[MS-B86bl] CuSiSO₂ [#26], pressure: 4 GPa: electronic density of states near the Fermi level (within about 0.2 eV) = 0.294 states/eV per atom, near-EF spin polarization = -71.58 %, maximum site-projected spin moment = 0.261 Bohr magnetons
[DFT-HSE06] Ag₂NiAl₃ [#123] (remark: without LO-TO splitting): highest optical phonon frequency at Γ = 333 cm^-1
[MS1] ScW₂Al₄ [#139]: cell volume per atom = 17 Å³/atom
[DFT-r2SCAN] Cd4SSeTe2 [Pmm2]: cell volume per atom = 25 Å³/atom
[DFT-HSE06] Ba₂HfZrSi₂O₁₀ [#2]: highest phonon frequency at q = 0 for the cell used in the calculation = 942.2 cm^-1
[DFT-HSE06] BaS₃ [#113], biaxially strained by +1.5% in the (001) plane, cell otherwise fixed: computed smallest valence-to-conduction band gap at the same k-point = 2.508 eV, strain energy per atom = 2.838 meV atom⁻¹, average in-plane normal stress (+ tensile, − compressive) = 1.296 GPa; vs expt.: BaS3 (P-421m): optical gap 2.6 eV (give or take 0.1, at room temperature, from a Tauc plot of transmittance, on a polycrystalline film)
[rVV10] TiRh₄Al₃ [#139]: cell volume per atom = 14 Å³/atom
[DFT-PBEsol] YN [P63/mmc], +4.5% shear strain between [1-100] and [11-20] (remark: doubtful): average ε∞ = 7.661, mean long-wavelength refractive index = 2.768
[r2SCAN+rVV10] Hf₃TeSe₈ [#166]: computed smallest valence-to-conduction band gap at the same k-point = 1.220 eV
[DFT-HSE06] Y2PtAu [Amm2]: computed Eg = 0.0 eV
[CHGNet 0.3.0 (machine-learned potential)] YNbO₄ [#13], +2.4% uniaxial strain parallel to [100] (remark: without LO-TO splitting): highest optical phonon frequency at Γ = 728 cm^-1; vs expt.: unstrained YNbO4 (M fergusonite (monoclinic), C2/c): highest zone-centre phonon 815 cm⁻¹ (powder, Raman-active modes only, Raman spectroscopy)
[OFR2] MoNiSi₂ [#129] (remark: doubtful: it includes the strain energy of another functional's geometry): E_form = -0.5 eV per atom
[DFT-r2SCAN] Ca2AuGa3 [Cm], -2.4% uniaxial strain along [001], other dimensions held (remark: without LO-TO splitting): highest optical phonon frequency at Γ = 226 cm^-1
[DFT-PBEsol] La2AlInO6 [P21/c]: polycrystalline shear wave velocity = 3.319 km/s, Debye temperature derived from elastic moduli = 477.2 K
[r2SCAN+D3(BJ)] Cs₂GeCl₅I [#107]: cell volume per atom = 32 Å³/atom
[WC] Ru₃AgNi₂ [#156]: magnetic moment per atom = 0.1 μ_B/atom
[DFT-PBEsol] Sr₃Ca₃Pt₃Ag₂Au [#5]: lowest zone-center optical phonon frequency (negative if imaginary) = 49.48 cm^-1
[DFT-PBEsol] Al₅PBi₂Sb₂ [#44]: E_form = -0.1 eV per atom
[DFT-HSE06] LaCoNiP₂ [#119], biaxially strained by +2% in the (001) plane, cell otherwise fixed: computed Eg = 0.0 eV
[vdW-DF2] Zr2WV3 [R-3m]: electronic density of states near the Fermi level (within about 0.2 eV) = 1.746 states/eV per atom
[MACE-MPA-0 (machine-learned potential)] CuGaCl₄ [#82], biaxially strained by +2% in the (001) plane, cell otherwise fixed (remark: doubtful: it relaxed to a cell whose proportions differ from the given one's by over 8%): strain energy per atom = 0.820 meV atom⁻¹, average in-plane normal stress (+ tensile, − compressive) = 0.206 GPa
[DFT-PBEsol] ordered ScTe₀.₅Se₀.₅ [#187], +1.5% uniaxial strain parallel to [0001]: electronic density of states near the Fermi level (within about 0.2 eV) = 0.753 states/eV per atom, mean Fermi speed = 3.008 10⁵ m/s, directionally averaged bare plasma frequency = 3.063 eV, bare in-plane plasma frequency ωp,ab = 2.943 eV, bare c-axis plasma frequency ωp,c = 3.290 eV, bulk resistivity × MFP, directional mean = 19.02 10⁻¹⁶ Ω m²
[DFT-HSE06] BaMgIn₃ [#119]: computed Eg = 0.0 eV
[DFT-PBEsol] BaPbBO₃Br [#143], biaxially strained by +2.4% in the (0001) plane, cell otherwise fixed: computed Eg = 4.0 eV